Compound; Symmetry; Case; Theory; Remark; Result; observed
BiCd2YO6; R3; neutral Bi vacancy, 40-atom host supercell; LDA; -; "net spin moment of the cell 5 μB; largest spin moment on one atom 0.709 μB"; -
AuInSn; P63mc; neutral Au vacancy, 24-atom cell; HSE06; -; density of states within about 0.4 eV of the Fermi level 0.367 states/eV per atom; -
Cs3Li3As2; R-3m; neutral Cs vacancy (18-fold site), 32-atom cell; DSH; -; net spin moment of the cell 1 μB; -
Al8RuFe3Ni4La4; I-42m; -; SevenNet-l3i5 (machine-learned potential); -; formation energy -0.45 eV per atom; -
PtV; P4/mmm; (101) surface plane, 11.0 Å thick film; LDA; doubtful: it includes the strain energy of another functional's geometry; surface energy 2.81 J/m²; -
TlBaSb; P63mc; (10-10) surface plane, 12.6 Å thick film; WC; -; ionization potential 2.87 eV; -
ZrAg4; -; (001) film, about 14 Å thick ({110} on the underlying cubic axes), with Cd for the outermost Ag; HSE06; -; computed band gap 0.00 eV; -
AlNi3Ca2Si4; P-4m2; Hg incorporated on the Al sublattice, substitution level 1/4; r²SCAN; -; "lattice constant a 3.974 Å; lattice constant c 9.960 Å; mean distance from the doped site to its 8 nearest neighbours 2.714 Å; change in volume per atom 0.960 %"; -
Au2Pd3Pt; P4/mmm; (101) surface plane, 13.6 Å thick film; r²SCAN+SOC; -; surface energy 1.59 J/m²; -
InLa2; Pnma; -; BEEF-vdW; -; density of states within about 0.4 eV of the Fermi level 1.265 states/eV per atom; -
Rh2CaB2; Fddd; (010) surface plane, 4.6 Å thick film; rMS-RPBEl; -; work function 4.00 eV; -
In4Cu5Ni3; P-3m1; -; PET-OMat-S (machine-learned potential); -; "shear modulus (Hill average) 17.35 GPa; Young's modulus (Hill average) 49.58 GPa; elastic constant C11 177.6 GPa; elastic constant C12 99.44 GPa; elastic constant C13 75.39 GPa; elastic constant C33 184.1 GPa"; -
PtTi; P4/mmm; -; r²SCAN; -; volume 15.3 Å³ per atom; PtTi (Pm-3m): volume 16.26 Å³/atom (diffraction)
BiPdMg4; C2/c; (001) surface plane, 10.5 Å thick film; HSE06; -; work function 3.65 eV; -
KFr2Cl3; P-3m1; -; PBEsol; -; computed band gap 4.33 eV; -
YAP (AlYO3); -; Mo incorporated on the Al sublattice, substitution level 1/8; HSE06; -; "lattice constant a 5.403 Å; lattice constant b 7.423 Å; lattice constant c 5.198 Å; mean distance from the doped site to its 6 nearest neighbours 2.061 Å; change in volume per atom 2.911 %"; -
Mo2CrWMn2Al2; P-4m2; -; r²SCAN; doubtful; net magnetic moment 1.01 μB per atom; -
NbCrP; P31m; Cl substituting for P (next to 6 Cr and 3 Nb), 1 in 9; v2-sregTM; -; "density of states within about 0.4 eV of the Fermi level 0.741 states/eV per atom; spin polarisation near the Fermi level 5.05 %; net spin moment of the cell 4.303 μB; largest spin moment on one atom 1.142 μB"; -
AlSr2GeP; P21/m; (010) surface plane, 16.9 Å thick film; HISS; -; computed band gap 0.93 eV; -
Pb4SSeTe2; Cm; (010) surface plane, 4.4 Å thick film; PBEsol; -; "mean distance to the nearest neighbour 2.844 Å; distance between the film's outermost nuclei 2.863 Å; shortest distance between two atoms 2.697 Å"; -
VLaO3; -; (100)-oriented slab, thickness of about 8 Å, with substitution of the outermost O by Se; HSE06; -; net magnetic moment 0.40 μB per atom; -
Sc4H11F; Cm; -; HSE06; -; "computed widest gap near the Fermi level 0.513 eV; computed gap between filled and empty levels 0.513 eV"; -
CsCl-type AlIr; -; Sc incorporated on the Ir sublattice, 12.5% Sc doping; r²SCAN+rVV10; -; density of states within about 0.4 eV of the Fermi level 0.401 states/eV per atom; -
VSe; Cmcm; Mg incorporated on the vanadium sublattice, substitution level 1/16; MACE-MPA-0 (machine-learned potential); doubtful: it relaxed to a cell whose proportions differ from the given one's by over 8%; substitution energy -1.50 eV; -